DFT results

Tl<sub>4</sub>CuCrF<sub>8</sub> in P4/mmm by r²SCAN => largest spin moment on one atom 3.280 μB
Ni in Fm-3m, spins alternating (001) planes by PBEsol => largest spin moment on one atom 0.001 μB, Drude plasma energy (mean over directions) 6.552 eV, Drude plasma energy (in the basal plane) 6.552 eV, Drude plasma energy (along c) 6.553 eV, resistivity times mean free path, ρλ (mean over directions) 2.925 10⁻¹⁶ Ω m², resistivity times mean free path, ρλ (in the basal plane) 2.935 10⁻¹⁶ Ω m² [lab value: Ni (Fm-3m): plasma energy = 4.88 eV (Drude fit by eye to infrared optical constants), plasma energy = 4.9 eV, product of resistivity and mean free path = 18.3 10⁻¹⁶ Ω m² (film, 295 K, by Fuchs' model, Fuchs-Sondheimer fit of resistivity against thickness); Ni (fcc, Fm-3m): ordered moment = 0.6 μB (for Ni, 0 K, neutron diffraction)]
Ba2SrNi2O6 in I4/mmm by PBE+U => largest spin moment on one atom 1.560 μB
neodymium oxychloride (NdOCl) in Cmme, in the NdOBr lattice by HSE06 => largest spin moment on one atom 2.830 μB
Cd2MnSeTe2 in Imm2, -3% biaxial strain in the (001) plane by PBEsol => largest spin moment on one atom 4.230 μB, energy relative to the unstrained cell 7.581 meV/atom, mean in-plane stress, positive in tension -1.336 GPa
LaSb<sub>2</sub>FeO<sub>6</sub> in R3, at 7.5 GPa by HSE03 => largest spin moment on one atom 4.148 μB
Ca<sub>2</sub>MnP<sub>2</sub> in Cm by PBE => largest spin moment on one atom 3.960 μB
chromium niobate (CrNbO<sub>4</sub>) in I4<sub>1</sub>md, in the VNbO<sub>4</sub> lattice by PBE => largest spin moment on one atom 2.741 μB